Computed values

compound, space group, case, functional, remark, result, measured
AsGa3N4, "P3m1, #156", -, PBE, -, volume 13.0 Å3/atom, -
Ti2CS2, "I4/mmm, #139", +3.38% shear strain between [110] and [001], r2SCAN, -, DOS near E_F (about ±0.2 eV) 0.239 states/eV per atom, -
La2Au4AgPb, "R-3m, #166", -, MACE-MPA-0 (machine-learned potential), -, volume 24.1 Å3/atom, -
BaAg2SnS4, "I222, #23", +0.5% biaxial strain in the (001) plane, SevenNet-l3i5 (machine-learned potential), -, energy relative to the unstrained structure 0.203 meV/atom; mean in-plane normal stress in the tension-positive convention 0.258 GPa, -
Pb2AlTaO6, P4/mmm, -, LDA, -, elastic constant C13 124.7 GPa; elastic constant C33 328.5 GPa; elastic constant C44 112.3 GPa; Poisson's ratio (Hill) 0.261; longitudinal acoustic velocity (polycrystalline average) 5.988 km s⁻¹; polycrystalline transverse sound velocity 3.406 km s⁻¹, -
TlAlO2, "Fd-3m, #227", on the lattice of CsAlO2, HSE06@PBE, -, calculated minimum direct band gap 3.710 eV, -
Y4Sc3AlN8, "P2/m, #10", -, PBEsol, -, density 5.268 g/cc; average nearest-neighbour interatomic distance 2.276 Å; cell parameter a 5.669 Å; b-axis length 3.272 Å; unit-cell parameter c 10.85 Å; β (conventional cell) 99.50 degrees, -
Al2O3, R-3, -, PBEsol, -, cell parameter a 4.816 Å; unit-cell parameter c 13.44 Å; density 3.763 g/cc; average nearest-neighbour interatomic distance 1.854 Å; distance from oxygen to the closest atom in its first coordination shell 1.837 Å; first-shell O bond distance (max.) 2.011 Å, "Al2O3 (corundum, R-3c): density 4 g/cm³ (298 K)"
ordered Ga0.75Al0.25Sb, "Amm2, #38", +2% uniaxial strain along [010], PBE0@PBE, -, calculated energy gap 1.43 eV, -
Ga7PAs6, "R3m, #160", -2.4% biaxial strain in the (0001) plane, PET-MAD-S 1.6 (machine-learned potential), -, energy relative to the unstrained structure 13.08 meV/atom; mean in-plane normal stress in the tension-positive convention -4.018 GPa, -
Sc2InGaO6, "Cm, #8", +2.4% biaxial strain in the (001) plane, mBJ, -, conduction-band effective mass 0.71 mₑ, -
YNbNiZn, "Pm, #6", -, revPBE, -, DOS near E_F (about ±0.2 eV) 1.024 states/eV per atom; average Fermi velocity 1.905 10⁵ m/s, -
ABW-type CsAlSiO4, -, -, RPBE, doubtful: it includes the strain energy of another functional's geometry, heat of formation -2.65 eV per atom, -
calcium hydride fluoride (CaHF), "F-43m, #216", -, r2SCAN, -, volume 13.3 Å3/atom, -
Pb3Se2Te, "C2/m, #12", Immm order, PET-OMat-S (machine-learned potential), -, energy per atom referenced to the C2/c atomic arrangement 1.252 meV/atom, -
ordered CdS0.5Se0.5, "P3m1, #156", P3m1 order with 38% unlike pairs, Stillinger-Weber (force field), -, volume 26.2 Å3/atom, -
indium monoselenide (InSe), -, "2D sheet, +1.6% uniaxial strain in its plane, at right angles to a shortest lattice vector, other dimensions held", PBE, -, calculated minimum direct band gap 1.305 eV, -
Mg2SnSiO6, "R3, #146", +3% biaxial strain in the (0001) plane, r2SCAN, doubtful, hole eff. mass (directional harmonic avg.) 2.522 mₑ, -
tolbachite (CuCl2), C2/m, -, r2SCANh, -, maximum local spin moment 0.594 Bohr magnetons, "ordered moment 0.5 μB (for Cu, at 2 K, by neutron diffraction, on a powder)"
AuBiSeTe, "R3m, #160", -, PBE+D3(BJ), -, heat of formation -0.01 eV per atom, -
CdHgZn3S5, R3m, +0.8% biaxial strain in the (0001) plane, WC, -, hole eff. mass (directional harmonic avg.) 0.348 mₑ; energy relative to the unstrained structure 0.948 meV/atom; mean in-plane normal stress in the tension-positive convention 0.875 GPa, -
Al4SbPAs2, "Pm, #6", -2% biaxial strain in the (001) plane, PBE, -, energy relative to the unstrained structure 9.133 meV/atom; mean in-plane normal stress in the tension-positive convention -3.074 GPa, -
LiAgSn2, "P-3m1, #164", at 1 GPa, PBE, -, cell parameter a 4.408 Å; unit-cell parameter c 5.370 Å; density 6.474 g/cc; average nearest-neighbour interatomic distance 2.757 Å; distance from silver to the closest atom in its first coordination shell 2.685 Å; first-shell Ag bond distance (max.) 2.828 Å, -
CuGaSSe, "Cc, #9", +2.4% biaxial strain in the (100) plane, AM05+U, -, calculated minimum direct band gap 0.984 eV, unstrained CuGaSSe (I-42d): optical gap 1.92 eV (absorption)